Simulation summary

We ran GGA-PBEsol on Cu2HfTe3 [#11] and found that its computed band gap is 0.0 eV.

We ran rVV10 on As4SSe [#2] and found that its average volume per atom is 26 Å³ per atom.

When BaHfN2 [I-42d] is calculated with r²SCAN+D3(BJ) (remark: doubtful), the CBM effective mass is 0.84 mₑ.

We ran PET-OMat-S (machine-learned potential) on Cu2GeMnSe3Te [#8] and found that its Hill shear modulus is 20.16 GPa, its modulus of elasticity (Hill average) is 53.82 GPa, its Hill-averaged Poisson ratio is 0.335, its longitudinal sound speed in the polycrystalline material is 3.898 km s⁻¹, its transverse elastic wave velocity in the polycrystal is 1.943 km s⁻¹ and its ΘD (elastic) is 224.8 K.

When C3CaMg [#31] is calculated with optB88-vdW, the computed band gap is 1.3 eV.

When Ca2LaAgF8 [I4/mmm] is calculated with RS-DDH, the computed band gap is 7.9 eV.

When HfAuMg2 [F-43m] is calculated with GGA-PBEsol, the average volume per atom is 19 Å³ per atom.

When chalcopyrite-type zinc germanium phosphide is calculated with DFT-LDA (remark: without LO-TO splitting), the highest phonon wavenumber at q = 0 (without LO–TO splitting) is 393 cm-1. In the lab, it shows a highest zone-centre phonon of 399 cm⁻¹ (optical phonon spectroscopy).

When Cd4SSe3 [Pmn21] (at 1.5 GPa) is calculated with HSE, the average volume per atom is 27 Å³ per atom.

When zirconium carbosulfide MAX phase (under biaxial strain of +1.5% in the (10-10) plane) is calculated with PET-OMat-S (machine-learned potential), the E_strained − E_unstrained is 7.358 meV per atom and the direction-averaged in-plane stress σip (positive for tension) is 4.870 GPa.

When SrGaB2O6 [R-3] is calculated with HSE, the average volume per atom is 11 Å³ per atom.

When AlIn2Sc3 [#123] is calculated with GGA-PBEsol, the ΔHf is -0.5 eV per atom.